Computed values

| formula | symmetry | case | functional | atomic volume [Å^3/atom] | experimental value |
|---|---|---|---|---|---|
| Ca2AgAl7 | P-4m2 | - | rev-vdW-DF2 | 20.7 | - |
| tetragonal Al2S2Se | No. 109 | - | PBEsol | 24.0 | - |
| Mg2Zn3S4Te | R3m | +0.75% biaxial strain in the (0001) plane | HSE06 | 23.1 | - |
| Hf2ZrNi4Sb4 | I-42m | - | r2SCAN+rVV10 | 19.7 | - |
| tetragonal Lu2SiSe | No. 123 | - | LDA | 21.1 | - |
| monoclinic indium selenide iodide | No. 12 | - | r2SCAN+D3(BJ) | 34.7 | InSeI (I41/a): volume 36.45 Å³/atom (diffraction) |
| orthorhombic Hf3TaC4 | No. 65 | - | HSE06 | 12.1 | - |
| monoclinic Nb2WTiC4 | No. 8 | - | r²SCAN | 11.1 | - |
| NiAs-type BaO | P63/mmc | +2.4% uniaxial strain along [1-100] | PET-OMat-S (machine-learned potential) | 21.6 | - |
| monoclinic lead niobate | No. 12 | +3% biaxial strain in the (001) plane | HSE06 | 15.3 | unstrained PbNb2O6 (R3m): volume 13.62 Å³/atom (diffraction) |
| rhombohedral BeCd3SeTe3 | No. 160 | - | N12 | 30.2 | - |
| orthorhombic GeSiC | No. 44 | +3% uniaxial strain along [100] | PET-OMAD-S (machine-learned potential) | 14.3 | - |
| monoclinic IrRhP2S2 | No. 4 | - | r2SCAN-L | 15.4 | - |
| tetragonal CaAuCd3 | No. 107 | - | r²SCAN | 23.9 | - |
| Hf3C2N | I4/mmm | - | r2SCAN+rVV10+SOC | 12.1 | - |
| trigonal CsKPtC2 | No. 156 | - | PET-OMat-S (machine-learned potential) | 27.7 | - |